First-principles data

Formula	Symmetry	System	Functional	Volume per atom [Å^3/atom]	measured
SnHfO4	R-3m	-	PBEsol	11	-
CuNi4FeS8	F-43m	-1% uniaxial strain along [111]	PET-OMAD-S (machine-learned potential)	14	-
V3Na2S6Te	P-62m	-	LDA	18	-
ordered Zr0.5Ti0.5O2	Cmmm	(001)-plane biaxial strain: -1%	rigid-ion Morse (force field)	11	-
cubic ReO3	Pm-3m	-	PBEsol	13	volume 13.02 Å³/atom (diffraction)
Zn2MgO3	P3m1	pressurized to 12 GPa	PET-MAD-S 1.6 (machine-learned potential)	11	-
SnZnCdO4	Imma	-	WC	13	-
YAgO2	P63/mmc	-	PBEsol	16	-
marcasite FeTe2	Pnnm	-2% uniaxial strain along [010]	PBE	21	unstrained FeTe2 (Pnnm): volume 21.44 Å³/atom (diffraction)
MgO	P42/mnm	-	r²SCAN+D3(BJ)-ATM	12	MgO (Fm-3m): volume 9.31 Å³/atom (296 K, diffraction)
InEuLi5	Pnma	-	PBE+U	23	-
ordered Cd0.5Hg0.5CuS2	P3m1	-	PBEsol	20	-